Calculated properties

B4N2PAs in Pmm2 by rev-vdW-DF2 → formation energy from the elements -0.1 eV atom⁻¹
HgAg₄Ge₂O₇ in Cc, monoclinic by r²SCAN → formation energy from the elements -0.9 eV atom⁻¹
InGa6P4Sb3 in Cm by r²SCAN → energy at which optical absorption first reaches 10 per micrometre 2.006 eV, reflectivity R(λ = 589 nm) 38.77 %, 589 nm refractive index 4.214, 193 nm refractive index 1.114, imaginary refractive index (193 nm) 2.614
Hf (hafnium metal) in R-3m, rhombohedral by BEEF-vdW → DOS within ~0.2 eV of E_F 1.043 states/eV per atom, Fermi-surface average of v_F 3.640 10⁵ m/s
K2NiF4-type Ca2SiO4 in I4/mmm, at 4 GPa by rigid-ion Morse (force field) → cell volume per atom 11 Å³ per atom; vs experiment: Ca2SiO4 (P21/c) at ambient pressure: volume = 12.32 Å³/atom (diffraction)
Ca₄K₄AsP₃ in Pmm2, orthorhombic by PET-OMat-S (machine-learned potential) → energy per atom referenced to the I4mm atomic arrangement 0.083 meV/atom
C₃HClTe₃ in P2₁/c, monoclinic, P = 4 GPa by HSE06+D3(BJ) → CBM effective mass 0.66 mₑ
AlYN₂ in C2/m, monoclinic by PBEsol → cell volume per atom 12 Å³ per atom